Simulation summary

Q: What does MS0 give for S2 Zr1 in R-3m?
A: The calculated minimum direct band gap is 1.954 eV.

Task: estimate the GGA-PBEsol result for Ba1 Cl4 Sr1 in P4/mmm.
Answer: calculated minimum direct band gap 5.076 eV

Q: What does LDA give for Hf2 O6 W1 in C2?
A: The calculated minimum direct band gap is 0.585 eV.

Q: What does EV93 give for As3 In1 S6 in Cmc21?
A: The calculated minimum direct band gap is 1.296 eV.

Task: estimate the mBJ result for NaBiSn2O6 in Cmm2.
Answer: calculated minimum direct band gap 3.863 eV

Q: What does GW (G₀W₀@PBEsol) give for CuAu-ordered InGaP2 in P-4m2 (under biaxial strain of +2.4% in the (001) plane, other dimensions fixed)?
A: The calculated minimum direct band gap is 1.274 eV.
Experiment gives unstrained InGaP2 (alloy, F-43m) a band gap of 1.9 eV (295 K).

Task: estimate the GGA-PBEsol result for Li1 O2 Ta1 in P63/mmc.
Answer: calculated minimum direct band gap 1.929 eV

Q: What does HSE give for Al2 Ca2 F2 Ge1 O8 Si1 in C2?
A: The calculated minimum direct band gap is 6.607 eV, the isotropic shear modulus μ (Hill approximation) is 74.94 GPa, the Young's modulus (Voigt–Reuss–Hill average) is 188.3 GPa, the Poisson's ratio ν_H in the Hill approximation is 0.256, the polycrystalline longitudinal sound velocity is 7.824 km/s and the v_t (polycrystal) is 4.481 km/s.

Task: estimate the B3PW91 result for MgSnP2O8 in C2/m (-0.5% biaxial strain in the (010) plane).
Answer: calculated minimum direct band gap 5.242 eV

Q: What does HSE give for Ca2 Ga2 O5 in Ima2 (uniaxial strain ∥ [010]: +1.2%)?
A: The calculated minimum direct band gap is 3.885 eV and the 50th-percentile optical transition energy is 10.86 eV.

Q: What does r²SCAN0 give for Br6 Pb2 Sr1 in R-3m (constrained to the CaPb2Br6 lattice)?
A: The calculated minimum direct band gap is 4.431 eV.

Task: estimate the rev-vdW-DF2 result for trigonal Se (uniaxial strain ∥ [11-20]: +1.5%).
Answer: calculated minimum direct band gap 0.548 eV
Experimentally, unstrained Se (P3221) has a smallest direct gap of 1.95 eV (at an unstated temperature).

Task: estimate the HLE16 result for Cs2 I6 Th1 in Fm-3m (remark: doubtful).
Answer: calculated minimum direct band gap 1.911 eV

Task: estimate the HISS result for Bi2 Cl1 La1 O4 in P4/mmm (+1% (001) biaxial strain).
Answer: calculated minimum direct band gap 3.115 eV, directionally averaged hole effective mass (harmonic mean) 0.933 mₑ and 50th-percentile optical transition energy 7.985 eV
Measurements on unstrained Bi2 Cl1 La1 O4 (P21/c) find a band gap of 2.79 eV (powder, optical absorption edge).

Task: estimate the PBE0 result for Cu1 Sc3 Se7 Si1 in P63.
Answer: calculated minimum direct band gap 2.956 eV

Q: What does HSE06+D3(BJ) give for Bi2 O1 S2 in P4/nmm (at 2 GPa)?
A: The calculated minimum direct band gap is 1.285 eV.
In experiments on Bi2 O1 S2 (P4/nmm), the optical gap is 0.99 eV (from a Tauc plot that assumes a direct transition, at an unstated temperature, by diffuse reflectance, on a powder).